DFT results

Task: estimate the DFT-PBEsol result for cubic LaIn3 [Pm-3m].
Answer: cell volume per atom 26.0 Å3/atom

Task: estimate the DFT-PBEsol result for monoclinic NbVO5 [Cm] (biaxially strained by -3.6% in the (001) plane).
Answer: cell volume per atom 12.6 Å3/atom

Task: estimate the AM05 result for rhombohedral MgPbO3 [R3c] (under 5 GPa pressure).
Answer: cell volume per atom 12.0 Å3/atom

Q: What does DFT-PBEsol give for monoclinic Ga6N5P [Cm] (ε_[010] = +4.5%, uniaxial)?
A: The cell volume per atom is 12.9 Å3/atom.

Q: What does DFT (LDA) give for Cd4HgSe5 [P3m1] (P3m1 order with 20% unlike pairs)?
A: The cell volume per atom is 27.7 Å3/atom.

Task: estimate the PBE+D3(BJ) result for ZrSe2 [P-3m1] (-3% uniaxial strain along [11-20]).
Answer: cell volume per atom 23.7 Å3/atom

Task: estimate the PW91 result for cubic Zn3Sb2 [Pn-3m].
Answer: cell volume per atom 26.0 Å3/atom

Q: What does PET-OMat-S (machine-learned potential) give for rhombohedral Sn4S3Se [R-3m] (under 1.5 GPa pressure)?
A: The cell volume per atom is 25.0 Å3/atom.

Q: What does AM05 give for trigonal GeSi3O8 [P3]?
A: The cell volume per atom is 15.8 Å3/atom.

Q: What does DFT-PBE give for rhombohedral Ru2RhNiAl4 [R-3m] (ε_[0001] = -3%, uniaxial)?
A: The cell volume per atom is 12.9 Å3/atom.

Q: What does DFT (r2SCAN) give for body-centered cubic Ta (under 10 GPa pressure)?
A: The cell volume per atom is 17.3 Å3/atom.
When Ta (Im-3m) at ambient pressure is measured, the volume is 18.06 Å³/atom (diffraction).

Task: estimate the DFT-PBE result for rock-salt LiCl [Fm-3m] (+1% uniaxial strain along [111]).
Answer: cell volume per atom 17.3 Å3/atom
Measurements on unstrained LiCl (Fm-3m) find a volume of 17.00 Å³/atom (diffraction).

Task: estimate the DFT-PBEsol result for cubic SrF2 (biaxially strained by +0.5% in the (110) plane).
Answer: cell volume per atom 16.0 Å3/atom
Experimentally, unstrained SrF2 (Fm-3m) has a volume of 16.26 Å³/atom (diffraction).

Task: estimate the DFT (r2SCAN) result for TaCoGe2Si2 [R3m].
Answer: cell volume per atom 15.5 Å3/atom

Task: estimate the PBEsol+D3(BJ) result for zinc-blende ZnO.
Answer: cell volume per atom 11.6 Å3/atom
In experiments on ZnO (P63mc), the volume is 11.90 Å³/atom (293 K, diffraction).

Q: What does optB88-vdW give for cubic Laves phase ZrZn2 (under 7.5 GPa pressure)?
A: The cell volume per atom is 15.5 Å3/atom.
Experiment gives ZrZn2 (Fd-3m) at ambient pressure a volume of 16.86 Å³/atom (diffraction).